Simulation summary

c-boron monophosphide was studied in GGA-PBE (remark: without LO-TO splitting), where its highest-frequency Γ mode without LO–TO splitting equals 800 cm⁻¹. Experiment gives BP (F-43m) a highest zone-centre phonon of 794 cm⁻¹ (zinc blende, 300 K, Raman scattering).
Heusler MgNi2In [Fm-3m, no. 225] was studied in GGA-PBEsol, where its electronic density of states near the Fermi level (within about 0.2 eV) equals 0.588 states/eV per atom, its mean Fermi speed equals 5.720 10⁵ m/s, its G_Hill equals 44.03 GPa, its Young's modulus E in the Hill approximation equals 117.9 GPa, its elastic constant C11 equals 141.3 GPa and its elastic constant C12 equals 112.5 GPa.
NaInO2 [R-3m] was studied in PBE+SOC, where its calculated energy band gap equals 0.9 eV. Experiment gives NaInO2 (rhombohedral delafossite, R-3m) a band gap of 3.9 eV (powder, diffuse reflectance spectroscopy).
Within PET-MAD-S 1.6+D3(BJ) (machine-learned potential), 2H-SiC [P63mc] (at 3 GPa) is found to have a cell volume per atom of 10 Å^3/atom. Experimentally, SiC (P63mc) at ambient pressure has a volume of 10.34 Å³/atom (diffraction).
Within revPBE, C2 Ta1 V1 [P-3m1, no. 164] (on the lattice of MoVC2) is found to have a calculated energy band gap of 0.0 eV.
Within GGA-PBEsol, B2 RuGa [Pm-3m] (at 4.5 GPa) is found to have an a-axis length of 2.971 Å, a ρ_calc of 10.82 g cm⁻³, a mean nearest-neighbor separation of 2.573 Å, a minimum distance from Ru to its nearest neighbors of 2.573 Å, a longest Ru–X distance (X = first-shell neighbor) of 2.573 Å and a relative volume change of -1.887 %. Experimentally, RuGa (CsCl type, Pm-3m) at ambient pressure has a = 3.01 Å.
rocksalt strontium monosulfide [Fm-3m, no. 225] (+2.4% biaxial strain in the (001) plane) was studied in GGA-PBEsol, where its cell volume per atom equals 28 Å^3/atom. Experiment gives unstrained SrS (Fm-3m) a volume of 27.26 Å³/atom (diffraction).
rocksalt niobium(IV) carbide [Fm-3m, no. 225] was studied in GGA-PBEsol, where its electronic density of states near the Fermi level (within about 0.4 eV) equals 0.359 states/eV per atom, its direction-averaged ωp equals 7.566 eV and its bulk resistivity × MFP, directional mean equals 7.102 10⁻¹⁶ Ω m².
calcium digermanide (CaGe2) [P-3m1, no. 164] was studied in GGA-PBEsol (remark: without LO-TO splitting), where its highest-frequency Γ mode without LO–TO splitting equals 228 cm⁻¹.
Cu3 Li1 [Pm-3m, no. 221] was studied in PET-OMAD-S (machine-learned potential), where its cell volume per atom equals 11 Å^3/atom.
Within GGA-PBEsol, Mg1 O3 Zn2 [I4/mmm, no. 139] (-2.25% uniaxial strain along [001]) is found to have a harmonic average of the effective mass of holes over crystal directions of 1.094 m₀ and a strain energy per atom of 3.224 meV/atom.
ZrNbN2 [P-6m2] was studied in GGA-PBE, where its electronic density of states near the Fermi level (within about 0.2 eV) equals 0.380 states/eV per atom and its mean Fermi speed equals 4.277 10⁵ m/s.
B1 Ca1 Ge1 H1 [P3m1, no. 156] was studied in GGA-PBEsol, where its cell volume per atom equals 13 Å^3/atom.
Within GGA-PBEsol, ordered Si0.5Ge0.5 [P-3m1, no. 164] is found to have a cell volume per atom of 21 Å^3/atom.
ordered Ge0.25Si0.75 [P3m1, no. 156] (+1.6% biaxial strain in the (0001) plane, other dimensions held) was studied in WC (remark: doubtful), where its electron band mass equals 0.12 m₀.
Within optB88-vdW, Au2 Sn1 Y1 [Fm-3m, no. 225] is found to have a calculated energy band gap of 0.0 eV.